First-principles data

* SnGe4Pb (Imm2, orthorhombic), pressure: 3 GPa: DFT-r2SCAN (remark: without LO-TO splitting) highest zone-center phonon 269 cm-1
* chalcopyrite CuGaSe2 (I-42d, tetragonal): DD-RSH-CAM calculated band gap 1.78 eV [experiment: band gap 1.68 eV (bulk)]
* ScPd2 (Fddd, orthorhombic): BEEF-vdW volume 17.2 Å³/atom
* Cs2PtI2Br2 (Pmm2): DD-r2SCANH calculated band gap 4.29 eV
* Cs3NaW2O8 (P-3m1, trigonal): PET-OMAD-S (machine-learned potential) volume 20.3 Å³/atom
* MgHg4STe4 (I-4m2, tetragonal): HISS+SOC volume 32.1 Å³/atom
* Mg3AgCu2 (P-3m1, trigonal): DFT-r2SCAN resistivity times mean free path, ρλ (along c) 8.853 10⁻¹⁶ Ω m²
* Cd4SSe3 (R3m, rhombohedral): DFT-HSE06 calculated band gap 1.53 eV
* Ca2Pd2Li (Immm, orthorhombic): HISS volume 22.1 Å³/atom
* Cr2MoVN4 (P3m1), +0.8% biaxial strain in the (0001) plane: DFT-r2SCAN strain normal to the (0001) plane -0.366 %
* SrCo3AlGa (P6_3/mmc, hexagonal): DFT-r2SCAN calculated band gap 0.00 eV
* SnGeO4 (I-4m2, tetragonal), pressure: 10 GPa: DFT-HSE06 calculated band gap 3.66 eV
* TaZnGa2 (P4/mmm, tetragonal): DFT-PBEsol resistivity at 300 K 20.6 μΩ cm
* Y2MnFe3Al4C2 (Fmmm, orthorhombic): r2SCAN+rVV10 density of states within about 0.4 eV of the Fermi level 0.550 states/eV per atom
* Rb3CrO3F3 (R3), on the lattice of Rb3MoO3F3: HISS calculated band gap 4.93 eV
* SnZr3STe7 (P3m1, trigonal): rVV10 bulk modulus 29 GPa
* In3Al2P2Bi3 (R3m): DFT-HSE06 density of states within about 0.2 eV of the Fermi level 0.044 states/eV per atom
* Mg2Er (Fd-3m, cubic): HSE12s calculated band gap 0.00 eV
* Pd3Al (P6_3/mmc, hexagonal): AM05 (remark: doubtful: it includes the strain energy of another functional's geometry) formation energy -0.61 eV/atom
* AlSc2In (P4/mmm, tetragonal): DFT-r2SCAN volume 20.9 Å³/atom
* NaAgAl2S2Te2 (C2, monoclinic): DFT-PBEsol volume 25.5 Å³/atom
* delafossite PdCoO2: DFT-PBEsol resistivity at 300 K 4.5 μΩ cm [experiment: resistivity 1070 μΩ cm (single crystal, along c, 300 K)]
* CO2 (C222_1, orthorhombic): DFT-HSE06 calculated smallest direct gap 9.290 eV
* CdZn2STe2 (I-4m2, tetragonal), uniaxial [001] strain of -3%: vdW-DF-C09 (remark: without LO-TO splitting) highest zone-center phonon 271 cm-1